{"formula": "hafnium molybdenum nitride (HfMoN2)", "sg": "P4/mmm", "case": "in the unit cell of HfZrN2", "xc": "GGA-PBE", "calculated bandgap [eV]": 0.0}
{"formula": "Cs4 Se3 Si3", "sg": "Fmm2", "case": "in the unit cell of Cs4Si3Te3", "xc": "GGA-PBEsol", "mean density of states in a window of roughly ±0.2 eV centred on EF [states/eV per atom]": 0.297}
{"formula": "CdAg intermetallic", "sg": "Pm-3m", "xc": "GGA-PBEsol", "heat of formation [eV/atom]": -0.1, "measured": "formation enthalpy -18 kJ/mol"}
{"formula": "MoRu2Co intermetallic", "sg": "P4/mmm", "xc": "MACE-MPA-0 (machine-learned potential)", "heat of formation [eV/atom]": 0.0}
{"formula": "Al1 As2 Ga2 Sb1", "sg": "P3m1", "xc": "GGA-PBEsol", "incompressibility [GPa]": 63}
{"formula": "RbSbF6", "sg": "R-3", "xc": "SevenNet-l3i5 (machine-learned potential)", "mean atomic volume [Å³ per atom]": 18}
{"formula": "zincblende CdSe", "sg": "F-43m", "xc": "GGA-PBE", "mean atomic volume [Å³ per atom]": 30, "measured": "CdSe (P63mc): volume 28.05 Å³/atom (diffraction)"}
{"formula": "cadmium copper aluminum oxide (CdCuAl4O8)", "sg": "F-43m", "xc": "GGA-PBE", "a [Å]": 8.337, "D_calc [g/cm^3]": 4.722, "average nearest-neighbour interatomic distance [Å]": 1.956, "distance from copper to the closest atom in its first coordination shell [Å]": 2.027, "longest Cu–neighbour distance in the first coordination sphere [Å]": 2.027}